According to r²SCAN, Pb5SnSe3Te3 [P3m1] has a formation energy of -0.54 eV atom⁻¹. According to PET-OMAD-S (machine-learned potential), CuNScY2 [P4/mmm, no. 123] has a volume of 19.1 Å^3/atom. According to PET-OMat-S (machine-learned potential), AsBaRb [P63/mmc, no. 194] has a formation energy of -0.72 eV atom⁻¹. According to PET-OMAD-S (machine-learned potential), BaIn2S2Se2 [Cccm, no. 66] has a frequency of the lowest Γ-point optical mode (negative values denote imaginary frequencies) of 41.12 cm^-1, a directionally averaged lattice thermal conductivity κ_L at 300 K of 2.001 W/(m·K) and an average κ_L at 300 K (isotopically pure) of 2.016 W/(m·K). In experiments on AuCu (P4/mmm), the volume is 14.39 Å³/atom (diffraction). At the optPBE-vdW level, L11 AuCu shows a volume of 15.6 Å^3/atom. At the PET-MAD-S 1.6 (machine-learned potential) level, potassium germyl [P21/m, no. 11] shows a volume of 17.4 Å^3/atom. According to MACE-MPA-0 (machine-learned potential), AlCuMgTe4Zn [I-4, no. 82] has a G_VRH of 17.89 GPa, an E_Hill of 47.29 GPa, a highest zone-center phonon frequency of the computed cell of 276.1 cm^-1, an enthalpy of mixing ΔH_mix from the I-42m end members CuZn2AlTe4 and CuMg2AlTe4 of 0.838 meV per atom, a Poisson's ratio (Hill) of 0.322 and a polycrystalline longitudinal sound velocity of 3.789 km s⁻¹. According to LDA, GaGeZn2Zr2 [P-6m2, no. 187] has an average DOS within approximately ±0.2 eV of the Fermi level of 0.301 states/eV per atom. At the LDA level, CuIrNi [I4mm, no. 107] (at 10 GPa) shows a volume of 11.3 Å^3/atom. At the r²SCAN level, CInScTi2 [P4/mmm, no. 123] (remark: without LO-TO splitting) shows a top zone-centre optical mode of 620 cm^-1. At the PBEsol level, Cu3Au-type MnPt3 (biaxially strained by +1.6% in the (110) plane) shows a frequency of the lowest Γ-point optical mode (negative values denote imaginary frequencies) of 115.8 cm^-1. At the PBEsol level, Al4Rh5W [P4/mmm, no. 123] shows a calculated electronic band gap of 0.00 eV. According to LDA, MoS4Ti [R3m, no. 160] (ε_[1-100] = -2.4%, uniaxial) has a volume of 16.8 Å^3/atom. According to MACE-MPA-0 (machine-learned potential), AgAuNa2Te2 [P-6m2, no. 187] has a C44 of 4.26 GPa, a Poisson's ratio (Hill) of 0.361, a polycrystalline longitudinal sound velocity of 2.627 km s⁻¹, a transverse elastic wave velocity in the polycrystal of 1.225 km s⁻¹ and a Θ_D (elastic) of 135.8 K. At the MEAM (force field) level, Pt4Ti3 [I4/mmm, no. 139] (remark: without LO-TO splitting) shows a top zone-centre optical mode of 318 cm^-1. According to LDA, CuPd2Zn [Fm-3m, no. 225] (biaxially strained by -1.6% in the (110) plane) has an average DOS within approximately ±0.2 eV of the Fermi level of 0.171 states/eV per atom and an average electron speed at the Fermi level of 9.616 10⁵ m/s. According to PBEsol, CsAuS3 [C2/c] has a K_0 of 13 GPa. According to PBEsol, Ga2IrRu [P4/mmm, no. 123] (remark: doubtful) has an average electron speed at the Fermi level of 5.244 10⁵ m/s. According to PBEsol, ScNbGa [P4/nmm] has a volume of 18.8 Å^3/atom. According to r2SCAN+D3(BJ), AcBrGeMg [R-3m, no. 166] (at 1.5 GPa) has a relative volume change of -4.513 %. According to LDA, N5Ta4Ti [P-6m2, no. 187] has a volume of 10.3 Å^3/atom. According to LDA, BaLaO [P4/nmm] has an average DOS within approximately ±0.2 eV of the Fermi level of 1.402 states/eV per atom. At the HSE12+SOC level, CaGa2PdSi [Imm2, no. 44] shows a calculated electronic band gap of 0.00 eV. Experiment gives YTaO4 (P2/c) a formation enthalpy of -2067 kJ/mol (M' monoclinic, powder, 298 K, oxide melt solution calorimetry with literature oxide enthalpies). According to SevenNet-0+D3(BJ) (machine-learned potential), M'-YTaO4 [P2/c] has a formation energy of -3.35 eV atom⁻¹.